Simulation summary

| Formula | Symmetry | Case | Theory | Remark | Result | observed |
|---|---|---|---|---|---|---|
| ZrPtS3Se | Cm | - | r²SCAN+rVV10 | - | effective mass of electrons 0.47 m₀ | - |
| ordered YSb0.25As0.75 | Pm-3m | - | HSE | - | computed bandgap energy 0.00 eV | - |
| LaOsSi3 | I4mm | - | HSE | without LO-TO splitting | highest Γ-point phonon frequency 405 cm-1 | - |
| CO2 | R-3m | at 3 GPa | MACE-MPA-0+D3(BJ) (machine-learned potential) | without LO-TO splitting | highest Γ-point phonon frequency 2344 cm-1 | CO2 (alpha-CO2 (cubic), Pa-3): highest zone-centre phonon 2344 cm⁻¹ (film, 65 K, infrared transmission spectroscopy) |
| In3Ga2As4Sb | R3m | +2% biaxial strain in (0001), no Poisson relaxation | GGA-PBEsol | - | strain-induced change in total energy 8.477 meV/atom; average in-plane normal stress (+ tensile, − compressive) 2.383 GPa | - |
| Cd2CuInSe4 | Cm | - | HSE | - | average volume per atom 26.9 A^3/atom | - |
| L21 HfPd2Sn | - | (001) in-plane biaxial strain of -1.6% | HSE | without LO-TO splitting | highest Γ-point phonon frequency 149 cm-1 | - |
| ordered ZrS0.5Se1.5 | C2/m | - | HSE | - | computed bandgap energy 1.08 eV | - |
| Rh3Cd2Sb | P-3m1 | on the lattice of Rh3Zn2Sb | SevenNet-l3i5 (machine-learned potential) | - | lowest q = 0 optical phonon frequency ν_opt (minus sign if imaginary) 100.0 cm-1 | - |
| Al3NP2 | P-4m2 | +3% uniaxial strain along [001] | r²SCAN | without LO-TO splitting | highest Γ-point phonon frequency 610 cm-1 | - |
| CuZnGa | P-62m | with the lattice vectors of IrZnGa | DFT-LDA | doubtful | N(E) within ~0.2 eV of EF 0.264 states/eV per atom | - |
| ordered ScTe0.5Se0.5 | R-3m | - | r²SCAN-L | - | average volume per atom 22.8 A^3/atom | - |
| Pb6S2TeSe3 | Cm | - | PET-OMat-S (machine-learned potential) | - | isotropic aggregate VS 1.686 km/s; Debye temperature ΘD from the average sound velocity 180.5 K | - |
| GaAl2PAs2 | P3m1 | - | PET-OMAD-S (machine-learned potential) | without LO-TO splitting | highest Γ-point phonon frequency 417 cm-1 | - |
| Al5PAsSb3 | Imm2 | - | PET-OMAD-S (machine-learned potential) | without LO-TO splitting | highest Γ-point phonon frequency 387 cm-1 | - |
| LuTeCl | P4/nmm | - | SevenNet-l3i5 (machine-learned potential) | - | C44 21.62 GPa; νH 0.359; isotropic aggregate VP 3.606 km/s; isotropic aggregate VS 1.692 km/s; Debye temperature ΘD from the average sound velocity 194.9 K | - |
| CuSiSO2 | Pmc2_1 | external pressure of 2 GPa | rVV10 | - | average volume per atom 14.0 A^3/atom | - |
| LaLuV2O8 | I-4m2 | - | CHGNet 0.3.0 (machine-learned potential) | - | average volume per atom 14.3 A^3/atom | - |
| Ti2Zr3WC3 | P3m1 | - | GGA-PBEsol | - | formation energy -0.52 eV atom⁻¹ | - |
| Nb3WMo6 | Amm2 | - | r²SCAN+SOC | - | N(E) within ~0.4 eV of EF 0.457 states/eV per atom | - |
| Ag5Pd | P-62m | - | GGA-PBEsol | without LO-TO splitting | highest Γ-point phonon frequency 185 cm-1 | - |
| Mg2Ni4As3P | Amm2 | - | GGA-PBEsol | - | ρ_calc 6.073 g/cm3; average nearest-neighbor distance 2.378 Å; unit-cell edge length a 5.874 Å; b-axis lattice constant 5.421 Å; cell length c 9.258 Å; mean interatomic distance between phosphorus and its 5 nearest neighbouring atoms 2.202 Å | - |
| SrMgO2 | P4/nmm | with the lattice vectors of BaMgO2 | HSE | - | average nearest-neighbor distance 2.170 Å; average nearest-neighbor distance at the 14-coordinate Sr site 3.103 Å | - |
| Na2SrOsO6 | Fm-3m | - | HSE | - | computed bandgap energy 2.02 eV | - |
| CaCu2SiSe2Te2 | C2 | - | r²SCAN | - | average volume per atom 25.4 A^3/atom | - |
| Ti4GaGe | P4/mmm | - | DFT-LDA | doubtful: it includes the strain energy of another functional's geometry | formation energy -0.46 eV atom⁻¹ | - |
| Ti3TaSi2 | Cmmm | - | DFT-LDA | - | N(E) within ~0.2 eV of EF 0.814 states/eV per atom | - |
| ZrWB4 | Immm | - | DFT-LDA | - | average volume per atom 9.1 A^3/atom | - |
| wurtzite GaN | - | - | DD-r²SCANH | - | computed bandgap energy 3.54 eV | band gap 3.4 eV (hexagonal) |
| Ba2Zn2SiGa | P-6m2 | - | HSEsol | - | N(E) within ~0.2 eV of EF 0.484 states/eV per atom | - |
| MgSnTe2 | R-3m | - | rSCAN | - | N(E) within ~0.2 eV of EF 0.031 states/eV per atom | - |
| KCuH2 | I-42d | - | r²SCAN | doubtful | effective mass of electrons 0.41 m₀ | - |